At the HSEsol level, Cu16Zn8Sn7GeTe7Se24S (space group Cm) shows a mean atomic volume of 23.6 A^3/atom.
According to r²SCAN+rVV10, PtTe3 (space group P-3m1) has a mean atomic volume of 26.5 A^3/atom.
At the r²SCAN+rVV10 level, GaAl3Sb4 (space group R3m) shows a mean atomic volume of 29.0 A^3/atom.
At the PBEsol level, Hf4Zr2N5 (space group C2/m) shows a mean atomic volume of 12.6 A^3/atom.
At the r2SCAN level, K3Li4Ba4Zn4InF24 (space group P-43m) shows a mean atomic volume of 13.1 A^3/atom.
At the r2SCAN level, FeSi6P4 (space group P1) shows a mean atomic volume of 16.6 A^3/atom.
According to r2SCAN, Ni10Al7Bi (space group I4/mmm) has a mean atomic volume of 12.9 A^3/atom.
At the r2SCAN level, Ni3Si (space group P6_3/mmc) shows a mean atomic volume of 10.4 A^3/atom.
According to r2SCAN, Si39BC39As (space group P1) has a mean atomic volume of 10.4 A^3/atom.
Measurements on Nb2O5 (C2/m) find a volume of 14.64 Å³/atom (diffraction). At the HSE06 level, R-Nb2O5 shows a mean atomic volume of 13.9 A^3/atom.
According to r2SCAN, MgRu4Ga11 (space group P2/m) has a mean atomic volume of 17.7 A^3/atom.
At the r2SCAN level, CaLuYO4 (space group Pnma) shows a mean atomic volume of 13.5 A^3/atom.
At the r2SCAN level, Sr3Zn2Sn2 (space group Immm) shows a mean atomic volume of 31.0 A^3/atom.
According to r2SCAN, ThRh2In (space group P6_3/mmc) has a mean atomic volume of 20.3 A^3/atom.
According to r²SCAN+rVV10, Ag3NbS4 (space group P-43n) has a mean atomic volume of 21.7 A^3/atom.
In experiments on BaMnO3 (P63/mmc), the volume is 13.54 Å³/atom (diffraction). According to r²SCAN+U, 2H-BaMnO3 (space group P6_3/mmc) has a mean atomic volume of 13.7 A^3/atom.
In the lab, Bi4Ge3O12 (I-43d) shows a volume of 15.34 Å³/atom (diffraction). At the r²SCAN+rVV10 level, Bi4Ge3O12 (space group I-43d) shows a mean atomic volume of 15.1 A^3/atom.
According to r²SCAN+rVV10, CsIn2Sb3 (space group Pm) has a mean atomic volume of 39.3 A^3/atom.
According to r2SCAN, HgPb3 (space group Pm-3m) has a mean atomic volume of 29.4 A^3/atom.
According to r²SCAN+rVV10, Hf5Ti11O32 (space group I-4m2) has a mean atomic volume of 12.1 A^3/atom.
At the r2SCAN level, Cd2Rh2O7 (space group Fd-3m) shows a mean atomic volume of 11.6 A^3/atom.
According to r2SCAN, CaIr2Si2 (space group I4/mmm) has a mean atomic volume of 16.6 A^3/atom.
At the r2SCAN level, Ta2W2Co2PbSn (space group Pmm2) shows a mean atomic volume of 17.6 A^3/atom.
According to r²SCAN+rVV10, Ac2C2N (space group I4_1/amd) has a mean atomic volume of 19.5 A^3/atom.
At the r2SCAN level, KPd3GeSi (space group P-6m2) shows a mean atomic volume of 18.8 A^3/atom.
At the r2SCAN level, Mg2InAlO5 (space group Cmcm) shows a mean atomic volume of 9.8 A^3/atom.
According to r²SCAN+U+rVV10, Cu3PO4 (space group Pmn2_1) has a mean atomic volume of 10.9 A^3/atom.
According to r²SCAN+D4, Cd2SbBr2 (space group P21) has a mean atomic volume of 31.6 A^3/atom.
According to r2SCAN, ZnBeSe2 (space group Pmn21) has a mean atomic volume of 19.9 A^3/atom.
According to r2SCAN, Li2MgPd2 (space group R-3m) has a mean atomic volume of 14.9 A^3/atom.
At the rev-vdW-DF2 level, TeS2 (space group Pbca) shows a mean atomic volume of 28.2 A^3/atom.
According to r²SCAN+rVV10, Cs4ZnSe3 (space group P-1) has a mean atomic volume of 41.6 A^3/atom.